{"compound": "NbVMo2", "space_group": "P4/mmm", "method": "DFT-PBEsol", "remark": "without LO-TO splitting", "highest-frequency Γ mode without LO–TO splitting [cm-1]": 284}
{"compound": "In3P2Sb", "space_group": "Cm", "method": "DFT-r2SCAN", "remark": "without LO-TO splitting", "highest-frequency Γ mode without LO–TO splitting [cm-1]": 315, "measured": "In3P2Sb (alloy, F-43m): highest zone-centre phonon 295 cm⁻¹ (film, room-temperature Raman scattering)"}
{"compound": "GaHf₂C", "space_group": "#166", "method": "DFT-PBEsol", "ρ(300 K) [μΩ cm]": 15.8}
{"compound": "In₂YRbF₆", "space_group": "#146", "method": "DFT (LDA)", "remark": "doubtful: it relaxed to a cell whose proportions differ from the given one's by over 8%", "calculated energy gap [eV]": 3.06}
{"compound": "Nb2S3O", "space_group": "Pm", "method": "rVV10", "remark": "doubtful: the cell and its end members may not have kept one structure", "alloy formation enthalpy from the R3m parent compounds NbO₂ and NbS₂ [meV/atom]": 7.533}
{"compound": "Sc₃Cu₃SiSe₈", "space_group": "#81", "system": "ε_biax = -3.6% in the (001) plane, all other strains zero", "method": "r2SCAN+SOC", "calculated smallest direct gap [eV]": 1.665}
{"compound": "Ta₂Li₂SeS₃", "space_group": "#156", "system": "under uniaxial strain of +1.5% in the [11̄00] direction, other dimensions fixed", "method": "HISS", "calculated smallest direct gap [eV]": 1.676}
{"compound": "HfSi₂GeO₈", "space_group": "#71", "method": "PET-MAD-S 1.6+D3(BJ) (machine-learned potential)", "bulk modulus B_0 [GPa]": 263}
{"compound": "Rh₄As₄SeS₃", "space_group": "#8", "method": "DFT-PBEsol", "bulk modulus B_0 [GPa]": 155}
{"compound": "Al₄GaP₂As₃", "space_group": "#119", "system": "under uniaxial strain of +1.5% in the [110] direction, other dimensions fixed", "method": "DFT-HSE06", "calculated smallest direct gap [eV]": 2.210}
{"compound": "RhFe₂Ta", "space_group": "#139", "method": "DFT-PBEsol", "volume per atom [Å3/atom]": 13.3}
{"compound": "Cd₅BeS₄Se₂", "space_group": "#8", "method": "DFT-r2SCAN", "calculated energy gap [eV]": 1.59}
{"compound": "ZnBaAsF", "space_group": "#129", "method": "DFT (LDA)", "remark": "doubtful: the k-mesh, or the interpolation on it, may be too coarse", "frequency of the lowest Γ-point optical mode (negative values denote imaginary frequencies) [cm-1]": -31.23}
{"compound": "ScTaO4", "space_group": "I41md", "method": "DFT (LDA)", "remark": "doubtful: it includes the strain energy of another functional's geometry", "formation energy from the elements [eV per atom]": -3.57}
{"compound": "Li₅NCl₂", "space_group": "#166", "method": "DFT-HSE06", "calculated energy gap [eV]": 3.12}
{"compound": "NiCrBaAs₂", "space_group": "#119", "system": "at a pressure of 16 GPa", "method": "PBEsol+DMFT", "largest paramagnetic-state d-shell local moment at long times [μB]": 1.463, "maximum short-time (τ = 0) d-shell moment [μB]": 2.467, "quasiparticle mass enhancement": 2.541}